With SevenNet-l3i5 (machine-learned potential), we obtain for Sr4HgCdGe2 (R-3m) (-3% (11-20) biaxial strain) a volume of 29 Å3/atom.
With DFT (LDA), we obtain for Sn2GePb (Pm) a D(E) averaged from about 0.4 eV below to about 0.4 eV above EF of 0.135 states/eV per atom.
With DFT-PBE, we obtain for CoNiGeSi (P21) (-1% (010) biaxial strain) a volume of 12 Å3/atom.
Calculations on VGe3 (Pm-3n) with PW91 yield a magnetic moment of 0.4 Bohr magnetons per atom.
With DFT-PBE, we obtain for CdZn2O3 (Cm) (+2.25% [100] uniaxial strain) a lattice parameter a of 12.77 Å, a lattice constant b of 3.356 Å, a c lattice constant of 7.976 Å, a ρ of 5.837 g/cm3, a mean NN distance of 2.034 Å and a shortest center-to-vertex distance in the O coordination polyhedron of 1.970 Å.
Calculations on Mo3ReS8 (P-6m2) with r2SCAN+rVV10 (remark: doubtful: it includes the strain energy of another functional's geometry) yield a formation energy from the elements of -0.9 eV atom⁻¹.
Calculations on ZrO2 (P42/nmc) (-1.6% biaxial strain in the (001) plane) with DFT-PBEsol yield a strain component in the direction normal to (001) of 0.751 %.
Calculations on Cu2FeGeS4 (Fmm2) (+4.5% shear deformation between [010] and [001]) with DFT-PBE yield a largest single-site spin moment (m_max) of 3.091 μB, an energy relative to the unstrained structure of 4.962 meV/atom and a τ_shear of 1.868 GPa. Experiment gives Cu2FeGeS4 (I-42m) an ordered moment of 3.5 μB (for Fe, give or take 0.3, at 4.2 K, by neutron diffraction, on a powder).
With DFT-PBEsol, we obtain for wurtzite gallium arsenide (-2.4% [1-100] uniaxial strain) a frequency of the lowest Γ-point optical mode (negative values denote imaginary frequencies) of 51.52 cm^-1.
Calculations on rock salt zirconium nitride (Fm-3m) (+2% (001) biaxial strain) with vdW-DF-cx yield a volume of 12 Å3/atom. As measured, unstrained ZrN (Fm-3m) has a volume of 11.99 Å³/atom (diffraction).
Calculations on CrMoB4 (P-6m2) (at the lattice parameters of WMoB4) with DFT-PBEsol yield a D(E) averaged from about 0.4 eV below to about 0.4 eV above EF of 0.387 states/eV per atom.
Calculations on Sc2TiBiO6 (R3) with DFT-PBEsol yield a frequency of the lowest Γ-point optical mode (negative values denote imaginary frequencies) of 88.12 cm^-1.
Calculations on MgCuO2 (P-6m2) with MACE-MPA-0 (machine-learned potential) (remark: without LO-TO splitting) yield a top zone-centre optical mode of 496 cm^-1.
Calculations on ZrSi4C5 (R3m) with DFT-r2SCAN yield a calculated minimum direct band gap of 0.958 eV.
With DFT-PBEsol, we obtain for rock-salt InAs (Fm-3m) (+0.8% uniaxial strain along [110]) a D(E) averaged from about 0.2 eV below to about 0.2 eV above EF of 0.563 states/eV per atom, a mean magnitude of the group velocity on the Fermi surface of 8.460 10⁵ m/s, an energy relative to the unstrained structure of 0.338 meV/atom and a uniaxial tensile stress (negative in compression) of 0.552 GPa.
Calculations on CrCTe (Pmn21) (+2% (010) biaxial strain) with DFT (LDA) yield a D(E) averaged from about 0.2 eV below to about 0.2 eV above EF of 0.316 states/eV per atom, a spin polarization near the Fermi level of 73.80 % and a largest single-site spin moment (m_max) of 2.579 μB.
Calculations on TiAl2 (Cmmm) (+1.2% [100] uniaxial strain) with DFT-PBE yield a lattice parameter a of 3.981 Å, a lattice constant b of 12.13 Å, a c lattice constant of 3.992 Å, a ρ of 3.509 g/cm3, a mean NN distance of 2.740 Å and a shortest center-to-vertex distance in the Ti coordination polyhedron of 2.745 Å. As measured, TiAl2 (Cmmm) has a = 3.959, b = 12.094 Å (diffraction, on the paper's own axes). As measured, unstrained TiAl2 (I41/amd) has a density of 3.512 g/cm³ (X-ray density).
Calculations on hcp Al (P63/mmc) (+3% shear strain between [1-100] and [11-20]) with EAM (force field) yield a frequency of the lowest Γ-point optical mode (negative values denote imaginary frequencies) of 126.5 cm^-1.
Calculations on rock salt boron phosphide with DFT-PBE yield a ρ of 3.434 g/cm3, a mean NN distance of 2.162 Å, a lattice parameter a of 4.323 Å and a minimum nearest-neighbour distance for B of 2.162 Å. When BP (cubic, F-43m) is measured, the density is 2.97 g/cm³.
Calculations on Cd2SeS (P-4m2) (-0.75% (001) biaxial strain) with HSEsol yield a calculated band-gap energy of 1.5 eV.
Calculations on B1 indium nitride with PET-OMat-S (machine-learned potential) yield a formation energy from the elements of 0.2 eV atom⁻¹. In the lab, InN (wurtzite, P63mc) shows a formation enthalpy of -19.3 kJ/mol, or -0.1 eV/atom.
With DFT-r2SCAN, we obtain for Ta3NbV2N6 (P321) (+1.6% (0001) biaxial strain) a D(E) averaged from about 0.4 eV below to about 0.4 eV above EF of 0.199 states/eV per atom.
With DFT-PBEsol, we obtain for CsLaTi2Se6 (P-6m2) a lattice parameter a of 6.889 Å, a c lattice constant of 5.830 Å, a ρ of 5.832 g/cm3 and a mean NN distance of 2.715 Å.
With DFT-PBE, we obtain for RbScFeN2 (P-4m2) (remark: not the ground state) a D(E) averaged from about 0.2 eV below to about 0.2 eV above EF of 0.421 states/eV per atom, a spin polarization near the Fermi level of -49.46 % and a largest single-site spin moment (m_max) of 2.153 μB.
With DFT-r2SCAN, we obtain for scandium oxide (R-3c) (-3% [1-100] uniaxial strain) a volume of 12 Å3/atom. As measured, unstrained Sc2O3 (Ia-3) has a volume of 11.89 Å³/atom (296 K, diffraction).
Calculations on Pb2FeSi2O7 (P-421m) with PBE+U yield a formation energy from the elements of -2.4 eV atom⁻¹.
With revTPSS, we obtain for FeCo2Pt (P2/m) (+1.12% shear deformation between [010] and [100]) a magnetic moment of 1.6 Bohr magnetons per atom.
With DFT-PBE, we obtain for CdMgCl4 (C2/m) an electron band mass of 0.45 m_0.
With DFT-r2SCAN, we obtain for Cs2TiCl6 (Fm-3m) (at 4 GPa) a volume of 26 Å3/atom. Experimentally, Cs2TiCl6 (Fm-3m) at ambient pressure has a volume of 29.64 Å³/atom (diffraction).
With AM05, we obtain for YScAlN3 (Imm2) (remark: doubtful) an electron band mass of 0.28 m_0.
With DFT-PBEsol, we obtain for Co3InPbS2 (R-3m) (biaxially strained by -4.5% in the (0001) plane, cell otherwise fixed) a mean NN distance of 2.259 Å, a shortest center-to-vertex distance in the Co coordination polyhedron of 2.121 Å and a longest Co–X distance (X = first-shell neighbor) of 2.121 Å.
Calculations on NiIrCl6 (C2) (-4.5% [100] uniaxial strain) with PBE+D3(BJ) yield a longest Cl–X distance (X = first-shell neighbor) of 2.352 Å and an average transverse strain of 1.165 %.